Calculated properties

## α-AlH₃
DFT-LDA results
calculated E_gap: 2.36 eV
experiment: optical gap 3.72 eV (powder, UV-vis diffuse reflectance absorption edge)

## cubic Cr₆AlGe (space group Pm3̄, cubic), using the Mo₆AlGe cell parameters
r2SCAN+rVV10 results
calculated E_gap: 0.00 eV

## trigonal Pb₂SnSSe₂ (space group P3̄m1, trigonal)
HISS results
calculated E_gap: 0.49 eV

## ScCuAl2 (space group C2/m)
HSE results
calculated E_gap: 0.00 eV

## tetragonal CoNiMn₂ (space group P4/mmm, tetragonal)
GGA-PBEsol results
calculated E_gap: 0.00 eV

## orthorhombic ordered Sn₀.₅Ge₀.₅ (space group Imm2, orthorhombic), under +2.25% shear between [010] and [100]
WC results
calculated E_gap: 0.00 eV

## monoclinic Al₃BP₄ (space group Cm, monoclinic)
r²SCAN results
calculated E_gap: 1.12 eV

## orthorhombic ordered Ta₃Te₁.₅S₀.₅ (space group Amm2, orthorhombic)
vdW-DF results
calculated E_gap: 0.00 eV

## cubic CsPbCl₃ (space group Pm3̄m, cubic), using the CsYbCl₃ cell parameters
HSE results
calculated E_gap: 2.24 eV

## monoclinic AgGaTe₂ (space group C2, monoclinic)
PBE0 results
calculated E_gap: 1.08 eV
experiment: AgGaTe2 (I-42d): band gap 1.32 eV

## tetragonal KTaAs₂ (space group I4̄2d, tetragonal)
GW (G₀W₀@PBEsol) results
calculated E_gap: 1.17 eV

## Y3ScP4 (space group Pm-3m)
HSE results
calculated E_gap: 0.00 eV